Computed values

| compound | space group | case | functional | mean atomic volume [Å3/atom] | measured |
|---|---|---|---|---|---|
| NbVW2 | Immm | - | DFT (r2SCAN) | 15.7 | - |
| Cu23Ag24P | P4mm | no spin | DFT (r2SCAN) | 14.4 | - |
| Ba7Ga32SnO56 | C2 | - | DFT (r2SCAN) | 14.9 | - |
| Ba2Mg2P3 | C2/m | - | r2SCAN+rVV10 | 26.4 | - |
| cobalt monoboride (CoB) | Pnma | - | r2SCAN+rVV10 | 7.5 | volume 7.86 Å³/atom (diffraction) |
| HfTi2C3 | Immm | - | DFT (r2SCAN) | 11.0 | - |
| Nb2O2F3 | C2/c | - | DFT (r2SCAN) | 12.9 | volume 12.79 Å³/atom (296 K, diffraction) |
| TiBe8Sn7As16 | I-4 | - | r2SCANh | 21.9 | - |